Calculations on B₂CS (space group R3m) (at 4.5 GPa) with LDA yield a volume of 8.6 Å³ per atom. With PET-MAD-S 1.6 (machine-learned potential), we obtain for Pb3Zr2TiO9 (space group Amm2) (at 4 GPa) a volume of 13.5 Å³ per atom. With rev-vdW-DF2, we obtain for intermetallic AuPb₂Sn₂ (space group Ccc2) ((001) plane strained biaxially by -1%) a volume of 29.0 Å³ per atom. Calculations on Hf3TiNb2N6 (space group C2/m) (+3% uniaxial strain along [001]) with PBE yield a volume of 11.2 Å³ per atom. Calculations on the lanthanum iron aluminum oxide La₂FeAlO₆ (space group P4/mmm) with PBEsol yield a volume of 10.9 Å³ per atom. With PET-OMat-S (machine-learned potential), we obtain for the barium strontium silicide Ba₂SrSi₆ (space group P3̄m1) a volume of 25.0 Å³ per atom. With EAM (force field), we obtain for intermetallic Co₂PdPtCu₄ (space group P4mm) (at 5 GPa) a volume of 12.0 Å³ per atom. With SevenNet-l3i5 (machine-learned potential), we obtain for Pb2SeTe (space group R3m) a volume of 43.0 Å³ per atom. Measurements on CoPt (P4/mmm) find a volume of 13.34 Å³/atom (diffraction). With PET-OMat-S (machine-learned potential), we obtain for intermetallic CoPt (space group P6₃/mmc) a volume of 13.6 Å³ per atom. Calculations on Ge₂Al₂Se₅ (space group P3̄m1) with rev-vdW-DF2 yield a volume of 22.0 Å³ per atom. In the lab, unstrained SnSe2 (P-3m1) shows a volume of 25.74 Å³/atom (diffraction). With r2SCAN+rVV10, we obtain for 1T-SnSe₂ ((0001) plane strained biaxially by +1%) a volume of 26.7 Å³ per atom. Calculations on the aluminum indium nitride AlIn₅N₆ (space group Cm) with GFN1-xTB (tight binding) yield a volume of 16.5 Å³ per atom. Calculations on the magnesium tin oxide MgSn₂O₅ (space group Cmcm) with PBE yield a volume of 13.5 Å³ per atom. Calculations on Li6PAs (space group P-6m2) (+4.5% biaxial strain in the (10-10) plane) with optB86b-vdW yield a volume of 16.5 Å³ per atom. With PET-OMat-S (machine-learned potential), we obtain for the scandium indium aluminum nitride Sc₄In₂AlN₇ (space group R3m) (uniaxially strained by -1.5% along [0001]) a volume of 11.4 Å³ per atom. With PBE, we obtain for intermetallic ScAu₂ (space group Fd3̄m) a volume of 19.8 Å³ per atom.